Computed values

At the WC level, LaAlO3 (R-3) shows a me* of 2.17 m_e.

At the DFT-PBE level, Ge3SSeTe (Cm) shows an E_f of -0.2 eV/atom.

At the rVV10 level, orthorhombic FeSe (Cmme) shows a cell parameter a of 5.217 angstrom, a b of 5.290 angstrom, a lattice constant c of 5.619 angstrom, a crystal density of 5.774 g/cc, an average nearest-neighbor distance ⟨dNN⟩ of 2.378 angstrom and a shortest Fe nearest-neighbour distance of 2.378 angstrom. Measurements on FeSe (Cmme) find a = 5.309, b = 5.331, c = 5.487 Å (50 K, neutron powder diffraction, on the paper's own axes). Measurements on FeSe (P4/nmm) find a density of 6.7 g/cm³ (300 K).

According to PET-OMat-S+D3(BJ) (machine-learned potential), ScInN2 (P-4m2) has a mean atomic volume of 15 Å³/atom.

At the PBE+D3(BJ) level, SnMoS₂Se₂ (P3m1) ((0001) biaxial strain, ε = +0.8%) shows a cell parameter a of 3.459 angstrom, a lattice constant c of 12.09 angstrom, a crystal density of 5.790 g/cc, an average nearest-neighbor distance ⟨dNN⟩ of 2.559 angstrom, a shortest S nearest-neighbour distance of 2.469 angstrom and a first-shell S bond distance (max.) of 2.575 angstrom.

At the MACE-MPA-0 (machine-learned potential) level, Sr₂TiSnO₆ (P4/mmm) shows an elastic constant C44 of 89.11 GPa, a Poisson's ratio (Voigt–Reuss–Hill average) of 0.247, a polycrystalline longitudinal sound velocity of 7.095 km/s, a vt (polycrystal) of 4.112 km/s and a Debye characteristic temperature from elastic data of 577.3 K.

At the DFT-r2SCAN level, Pb₂Sn₄SSe₅ (Cm) (uniaxial strain ε = -1% along [001]) shows a mean atomic volume of 28 Å³/atom.

At the DFT-PBE level, HfTiVN₃ (P3m1) ((112̄0) biaxial strain, ε = +0.8%) (remark: doubtful) shows a cell parameter a of 3.089 angstrom, a lattice constant c of 7.434 angstrom, a crystal density of 8.689 g/cc, an average nearest-neighbor distance ⟨dNN⟩ of 2.143 angstrom, a shortest V nearest-neighbour distance of 2.107 angstrom and a first-shell V bond distance (max.) of 2.156 angstrom.

At the DFT-PBEsol level, NiAs-type PtBi (P6₃/mmc) (under 4.5 GPa) shows a relative volume change of -3.337 %.

According to rev-vdW-DF2, C (R3̄m) ((0001) biaxial strain, ε = +1.6%) has a lowest zone-center optical phonon frequency (negative if imaginary) of 15.31 cm-1.

At the GLLB-SC level, ordered Hf₀.₅Zr₀.₅Cl₄ (P2) (under biaxial strain of +1.5% in the (001) plane, other dimensions fixed) (remark: doubtful) shows a direction-averaged hole mass mh (harmonic mean) of 2.165 m_e.

According to RPBE, NbZrSi₂O₈ (I4̄m2) (remark: doubtful: it includes the strain energy of another functional's geometry) has an E_f of -2.5 eV/atom.

According to DFT-r2SCAN, Li2IBr (P4/mmm) (remark: without LO-TO splitting) has a highest Γ-point phonon frequency of 257 cm-1.

According to PET-OMAD-S (machine-learned potential), InGaPSb (R3m) ((0001) biaxial strain, ε = -1%) has a lowest zone-center optical phonon frequency (negative if imaginary) of 32.30 cm-1.

At the Tersoff (force field) level, GeSi3 (P-4m2) (+1.5% biaxial strain in the (100) plane) shows a lowest zone-center optical phonon frequency (negative if imaginary) of 208.8 cm-1.

At the optB88-vdW level, WMo₂ReS₈ (Pmm2) (uniaxial strain ε = +1.5% along [001]) shows a mean atomic volume of 19 Å³/atom.

According to PBE+D3(BJ), In3GaTe4 (P3m1) has an E_f of -0.3 eV/atom.

At the DFT-PBE level, β-GaAlO3 (C2/m) shows a mean atomic volume of 10 Å³/atom.

According to LAK, PbSrTi2O6 (P4mm) (remark: doubtful) has a me* of 0.73 m_e.

At the DFT-PBE level, NbCrCN (P3m1) (under biaxial strain of +3% in the (112̄0) plane, other dimensions fixed) shows an average nearest-neighbor distance ⟨dNN⟩ of 2.135 angstrom, a shortest Cr nearest-neighbour distance of 2.084 angstrom and a first-shell Cr bond distance (max.) of 2.151 angstrom.

According to DFT (LDA), SnSi7 (Pm) has a mean atomic volume of 21 Å³/atom.

At the HSE06@PBE level, RbGeI3 (Pm-3m) (on the lattice of CsGeI3) shows a calculated band-gap energy of 0.9 eV.

According to DFT-PBEsol, ordered Sn₀.₇₅Si₀.₂₅O₂ (R3̄) ((0001) biaxial strain, ε = +0.8%) has a mean atomic volume of 10 Å³/atom.

At the rigid-ion Morse (force field) level, Ba2ZrTiO6 (P4/mmm) (-1% uniaxial strain along [110]) shows a mean atomic volume of 14 Å³/atom.

At the DFT-PBE level, NaBiSn₂O₆ (R3) (under 4 GPa) shows a direction-averaged hole mass mh (harmonic mean) of 1.533 m_e.

At the rev-vdW-DF2 level, CrFeCl₄ (Cm) ((001) biaxial strain, ε = +1.2%) shows a first-shell Fe bond distance (max.) of 2.515 angstrom and a strain component in the direction normal to (001) of -0.866 %.

At the MACE-MPA-0 (machine-learned potential) level, NiAs-type PdSb ((101̄0) biaxial strain, ε = +3%) shows a mean atomic volume of 22 Å³/atom. In the lab, unstrained PdSb (P63/mmc) shows a volume of 20.10 Å³/atom (diffraction).

At the DFT-HSE06 level, a two-dimensional (2D) nanosheet of Ga₂Se₂Te (remark: doubtful: this k-mesh is coarse for a metal) shows a WF of 4.9 eV.

According to DFT-r2SCAN, MnZnS2 (P-3m1) (remark: not the ground state; doubtful: it includes the strain energy of another functional's geometry) has an E_f of -0.8 eV/atom.

According to DFT (LDA), Hg₆S₂SeTe₃ (Cm) ((001) biaxial strain, ε = -1%) has a calculated band-gap energy of 0.0 eV.

At the PET-OMAD-S (machine-learned potential) level, Ba2ZrSnO6 (Fm-3m) shows a mean atomic volume of 14 Å³/atom.

At the DFT-r2SCAN level, cubic antiperovskite Sr₃SnO shows a mean atomic volume of 27 Å³/atom.